Computed values

CuAg3Hf2P4 [Cm] was studied in r2SCAN, where its cell volume per atom equals 17.9 Å³ per atom.

HfTiV2Se8 [C2/m] was studied in rVV10, where its cell volume per atom equals 22.6 Å³ per atom.

wurtzite ZnTe [P6_3mc] was studied in PET-OMAD-S (machine-learned potential), where its cell volume per atom equals 28.0 Å³ per atom. When it is measured, the volume is 27.59 Å³/atom (diffraction).

Within PET-MAD-S 1.6 (machine-learned potential), Mg3Sc4Hf [P4/mmm] is found to have a cell volume per atom of 23.6 Å³ per atom.